DFT results

Q: What does PBEsol give for spinel Ni₂MgO₄?
A: The density of states within about 0.4 eV of the Fermi level is 0.527 states/eV per atom, the spin polarisation near the Fermi level is 87.87 % and the largest spin moment on one atom is 0.767 μB.

Q: What does PBEsol give for Cu2SnS3 [Cm] (Imm2 order)?
A: The density is 4.839 g/cm³ and the mean distance to the nearest neighbour is 2.298 Å.
Experimentally, Cu2SnS3 (cubic, F-43m) has a density of 4.69 g/cm³ (X-ray density).

Q: What does vdW-DF give for orthorhombic Ti₂CSi [Pmmn, no. 59] (remark: doubtful: it includes the strain energy of another functional's geometry)?
A: The energy of formation is -0.59 eV per atom.

Q: What does PBE give for Hf3GeO8 [P4/mmm]?
A: The lattice constant a is 3.557 Å, the lattice constant c is 10.05 Å, the density is 9.611 g/cm³ and the mean distance to the nearest neighbour is 2.171 Å.

Task: estimate the PBEsol result for Ba5In4S7Te4 [Imm2] (-1% biaxial strain in the (001) plane).
Answer: volume 30.4 Å³ per atom
When unstrained Ba5In4S7Te4 (Imm2) is measured, the volume is 31.43 Å³/atom (293 K, diffraction).

Q: What does RPBE give for tetragonal NbSiC₂ [P-4m2, no. 115]?
A: The volume is 12.8 Å³ per atom.

Q: What does vdW-DF2 give for monoclinic ZnMn₂S₃ [C2/m, no. 12] (C2/m order) (remark: not the ground state; doubtful: it includes the strain energy of another functional's geometry)?
A: The energy of formation is -0.62 eV per atom.

Task: estimate the r2SCAN result for orthorhombic Ti₂CN [Cmmm, no. 65] (+4.5% shear strain between [100] and [010]).
Answer: density of states within about 0.4 eV of the Fermi level 0.297 states/eV per atom, energy relative to the unstrained cell 13.57 meV/atom and shear stress 9.838 GPa

Q: What does MACE-MPA-0 (machine-learned potential) give for orthorhombic Ga₄PAs₃ [Pmm2, no. 25] (remark: without LO-TO splitting)?
A: The top optical phonon is 333 cm⁻¹.

Task: estimate the PBE result for a sheet of PbSnO2 (+2% biaxial strain in its plane).
Answer: energy relative to the unstrained cell 4.868 meV/atom and mean in-plane stress, positive in tension 1.108 N/m

Q: What does GFN1-xTB (tight binding) give for WZ GaAs?
A: The shear modulus (Hill average) is 30.18 GPa, the Young's modulus (Hill average) is 76.75 GPa and the energy relative to the zinc blende structure is 3.66 meV/atom.
Measurements on GaAs (F-43m) find a shear modulus of 46.6 GPa and a Young's modulus of 117 GPa.

Q: What does HSE06 give for orthorhombic Al₃As₂Sb [Imm2, no. 44] (+2.4% uniaxial strain along [100])?
A: The theoretical band gap is 1.76 eV.

Task: estimate the LDA result for orthorhombic GaSb [Pmmn, no. 59] (on the lattice of AlSb).
Answer: theoretical band gap 0.00 eV
In experiments on unstrained GaSb (F-43m), the band gap is 0.67 eV (direct).

Q: What does rSCAN give for rhombohedral WTaCN [R3m, no. 160] (remark: doubtful: it includes the strain energy of another functional's geometry)?
A: The energy of formation is -0.43 eV per atom.

Q: What does PBE give for orthorhombic LaGe₂NbO₆ [Amm2, no. 38]?
A: The energy of formation is -2.20 eV per atom.

Q: What does PBEsol give for tetragonal Co₂LaAs₂ [I4/mmm, no. 139] (-1.5% biaxial strain in the (001) plane)?
A: The net moment is 0.30 μB per atom.
In experiments on Co2LaAs2 (I4/mmm), the net moment is 0.176 μB/atom (with 1.98 Co atoms per formula unit, at 10 K, from the magnetisation in a field, on a polycrystal).

Task: estimate the r2SCAN result for hexagonal Ge₃Si [P-6m2, no. 187] (-3% uniaxial strain along [0001]) (remark: without LO-TO splitting).
Answer: top optical phonon 426 cm⁻¹

Q: What does PBEsol give for tetragonal Li₄NH [I4₁/a, no. 88] (+1% biaxial strain in the (100) plane)?
A: The static permittivity is 11.7.

Task: estimate the PET-OMAD-S (machine-learned potential) result for hexagonal BiTi₃ [P6₃/mmc, no. 194].
Answer: volume 18.0 Å³ per atom

Q: What does revPBE give for an isolated sheet of ZrNCl (+1.2% biaxial strain in its plane)?
A: The electron affinity is 4.69 eV.

Q: What does PBEsol give for GeO2 [P6422] (remark: doubtful)?
A: The mean distance to the nearest neighbour is 1.736 Å, the lattice constant c is 5.897 Å and the mean distance from the Ge site to its 4 nearest neighbours is 1.736 Å.

Task: estimate the LAK result for tetragonal In₃AsSb₂ [I-4m2, no. 119] (+1.5% biaxial strain in the (100) plane) (remark: doubtful: so small a gap may close between the k-points).
Answer: theoretical band gap 0.04 eV

Q: What does revPBE give for trigonal Nb₂WC₃ [P-3m1, no. 164]?
A: The density of states within about 0.2 eV of the Fermi level is 0.413 states/eV per atom.

Task: estimate the WC result for Ca2PI [R-3m].
Answer: hole mass (harmonic mean over directions) 0.664 m_e

Q: What does LDA+SOC give for orthorhombic NbSi [Cmmm, no. 65]?
A: The density of states within about 0.2 eV of the Fermi level is 0.531 states/eV per atom.

Q: What does optB88-vdW give for Li2PdGa [F-43m]?
A: The density of states within about 0.2 eV of the Fermi level is 0.370 states/eV per atom and the mean Fermi velocity is 8.409 10⁵ m/s.

Task: estimate the PBEsol result for tetragonal AlYN₂ [P4/mmm, no. 123].
Answer: density 5.004 g/cm³, mean distance to the nearest neighbour 2.277 Å, lattice constant a 3.239 Å, lattice constant c 4.553 Å and mean distance from the Al site to its 6 nearest neighbours 2.286 Å

Task: estimate the r2SCAN result for monoclinic Cr₂CuAgO₄ [C2/m, no. 12] (+6.75% shear strain between [100] and [010]).
Answer: net moment 0.75 μB per atom

Task: estimate the PBEsol result for LaYO3 [P3m1] (+1.5% uniaxial strain along [0001], other dimensions held).
Answer: energy relative to the unstrained cell 1.356 meV/atom and uniaxial stress, positive in tension 2.211 GPa

Q: What does r2SCAN+D3(BJ) give for an isolated sheet of Bi₂Se₃?
A: The theoretical smallest direct gap is 1.567 eV.

Q: What does PBE give for trigonal CuAuBr₂ [P3m1, no. 156]?
A: The energy of formation is -0.12 eV per atom.

Q: What does rigid-ion Morse (force field) give for tetragonal Zr₂SrBaO₆ [P4/mmm, no. 123] (+1% biaxial strain in the (001) plane)?
A: The volume is 14.8 Å³ per atom.